Simulation summary

NiSi3P4 (space group C2)
functional: GGA-PBE
V/N: 17.8 Å3/atom
expt.: NiSi3P4 (I-42m): volume 17.22 Å³/atom (diffraction)

K2AgF4 (space group P21/c)
functional: r²SCAN
V/N: 17.3 Å3/atom
expt.: K2AgF4 (Cmce): volume 17.95 Å³/atom (200 K, diffraction)

Lu2Ge2O7 (space group C2/m)
functional: GGA-PBE
calculated Eg^dir: 3.69 eV

Mg2Ni3Al (space group R-3m)
functional: r²SCAN
formation energy: -0.34 eV atom⁻¹

BaSbCl (space group Pnma)
functional: GGA-PBE
V/N: 32.7 Å3/atom

CrVO4 (space group P43)
functional: r2SCAN+U
calculated band-gap energy: 0.74 eV
expt.: CrVO4 (orthorhombic CrVO4-type (phase III), Cmcm): band gap 2.62 eV (powder, 300 K, optical absorption)

vacancy-ordered double perovskite Cs2SnBr6 (space group Fm-3m)
functional: vdW-DF3-opt2
V/N: 34.6 Å3/atom

GeAs (space group P3m1)
functional: r2SCAN+D4
formation energy: 0.12 eV atom⁻¹

Ag2AuGaF6 (space group P21/c)
functional: r2SCAN+rVV10
formation energy: -1.77 eV atom⁻¹

Co2SeS3 (space group Pm)
functional: r²SCAN
maximum local magnetic moment: 1.13 μ_B
magnetization: 0.26 T
magnitude of the spin polarization at the Fermi level: 100 %
lowest energy among non-FM spin configurations, referenced to FM: 38 meV per magnetic atom

cubic CsSnCl3
functional: HSEsol
net magnetic moment μ: 0.00 Bohr magnetons per atom

SrNiP (space group P63/mmc), no spin
functional: r²SCAN
theoretical density: 4.95 g/cc
cohesive energy: 4.23 eV atom⁻¹
total DOS at the Fermi energy: 0.68 per eV per atom

K2OsBr4F2 (space group I4/mmm)
functional: r2SCAN+rVV10
theoretical density: 4.48 g/cc
formation energy ΔEcp relative to the most competing phases: 9 meV/atom
cohesive energy: 3.55 eV atom⁻¹

KOsO2F2 (space group I4/mcm)
functional: a test of r2SCAN+rVV10's magnetic order (no splitting calculated)
HSE06 mean altermagnetic band splitting: 0.000 eV

Cs2CuRhBr6 (space group Fm-3m)
functional: r²SCAN
ε∞ (r2SCAN): 9.33

Na2SrBi2O5 (space group P1)
functional: r2SCAN+rVV10
formation energy: -1.82 eV atom⁻¹